Computed values

Within CHGNet 0.3.0 (machine-learned potential), Ni5CoO8 (space group F-43m) (+2% biaxial strain in the (111) plane) is found to have a volume of 10.4 A^3/atom. C17H22B10 (space group P-1) (at 0.5 GPa) was studied in r2SCAN+D3(BJ)-ATM (remark: doubtful: the cell isn't fully relaxed), where its volume equals 8.8 A^3/atom. In experiments on C17H22B10 (P-1) at ambient pressure, the volume is 9.63 Å³/atom (293 K, diffraction). Ta2WRu4Co (space group C2/m) was studied in DFT-r2SCAN, where its volume equals 14.5 A^3/atom. TiZrSrBaO6 (space group P4mm) was studied in DFT-r2SCAN, where its volume equals 13.5 A^3/atom. Ga2Tl2S3Te (space group Pm) was studied in PET-OMat-S (machine-learned potential) (remark: doubtful: it relaxed to a cell whose proportions differ from the given one's by over 8%), where its volume equals 27.8 A^3/atom. Within DFT-PBEsol, CuAg4Ba2Ge3 (space group P-4m2) (+1% biaxial strain in the (001) plane) is found to have a volume of 22.1 A^3/atom. beta-tellurium dioxide (at 4 GPa) was studied in PET-OMat-S+D3(BJ) (machine-learned potential), where its volume equals 14.1 A^3/atom. As measured, TeO2 (Pbca) at ambient pressure has a volume of 15.36 Å³/atom (diffraction). Cu2Ni (space group P-3m1) was studied in r2SCAN+rVV10, where its volume equals 10.9 A^3/atom. Within MACE-MPA-0 (machine-learned potential), Zn4Pt4RhIr3Zr4 (space group P-43m) is found to have a volume of 16.3 A^3/atom. G-phase Al12Mn (at 20 GPa) was studied in PET-OMAD-S (machine-learned potential), where its volume equals 13.4 A^3/atom. Within PET-OMat-S (machine-learned potential), AgTlTe2 (space group I-42d) is found to have a volume of 36.4 A^3/atom. Measurements on AgTlTe2 (I-4m2) find a volume of 29.23 Å³/atom (diffraction). Within DFT-HSE06, TiMnCoSn (space group F-43m) is found to have a volume of 13.5 A^3/atom. In2CuCe (space group Cmcm) was studied in DFT-PBEsol, where its volume equals 21.6 A^3/atom. Within DFT-r2SCAN, Cu21AuIr2 (space group P2/m) is found to have a volume of 12.0 A^3/atom. Within DFT-PBEsol, FeV5 (space group Cmmm) is found to have a volume of 12.3 A^3/atom. AlGa2Ni4Lu (space group R-3m) was studied in MACE-MPA-0 (machine-learned potential), where its volume equals 13.9 A^3/atom. AlPb4Ca5 (space group P4/mmm) (at 1 GPa) was studied in PET-MAD-S 1.6 (machine-learned potential) (remark: doubtful: it relaxed to a cell whose proportions differ from the given one's by over 8%), where its volume equals 28.2 A^3/atom. Within rev-vdW-DF2, Ta2Te3 (space group C2/m) (+0.5% biaxial strain in the (001) plane) is found to have a volume of 26.5 A^3/atom. In experiments on unstrained Ta2Te3 (C2/m), the volume is 25.83 Å³/atom (diffraction). HfZr2Pt4Ge4 (space group Immm) (at 4 GPa) was studied in DFT-PBEsol, where its volume equals 16.5 A^3/atom. C4H12Si (space group Pnma) was studied in r2SCAN+D3(BJ), where its volume equals 9.2 A^3/atom. lithium aluminate (LiAlO2) (space group P63/mmc) (at 12 GPa) was studied in MS-B86bl, where its volume equals 9.2 A^3/atom. Experimentally, LiAlO2 (P41212) at ambient pressure has a volume of 10.43 Å³/atom (345 K, diffraction). Within DFT-HSE06, Zn4Cd2S2TeSe3 (space group Cm) is found to have a volume of 24.8 A^3/atom. W2V (space group P21/m) was studied in PET-OMat-S (machine-learned potential), where its volume equals 15.3 A^3/atom. Within DFT-r2SCAN, CuBaSO (space group Pmmm) (-1.5% uniaxial strain along [001]) is found to have a volume of 20.1 A^3/atom. URb2Br6 (space group Fm-3m) was studied in DFT-PBEsol, where its volume equals 35.5 A^3/atom. Within MACE-MPA-0 (machine-learned potential), Ga6N2P3As (space group P3m1) is found to have a volume of 18.1 A^3/atom. Within rev-vdW-DF2, Mo3S2Se4 (space group P3m1) is found to have a volume of 20.2 A^3/atom. Within SevenNet-0 (machine-learned potential), niobium carbide (NbC) (space group P-6m2) (-0.8% uniaxial strain along [0001]) is found to have a volume of 11.9 A^3/atom. Experiment gives unstrained NbC (Fm-3m) a volume of 11.16 Å³/atom (diffraction). Within PET-OMAD-S (machine-learned potential), In2Au2Sb (space group P3m1) is found to have a volume of 23.7 A^3/atom. Within r2SCAN+D3(BJ), Ta2TiS2Se4 (space group P3m1) is found to have a volume of 21.8 A^3/atom. Al5Ni2RhCo2 (space group Amm2) was studied in DFT-r2SCAN, where its volume equals 11.9 A^3/atom. Within PET-MAD-S 1.6+D3(BJ) (machine-learned potential), ZrLi2Rb2Se4 (space group C222) is found to have a volume of 29.0 A^3/atom.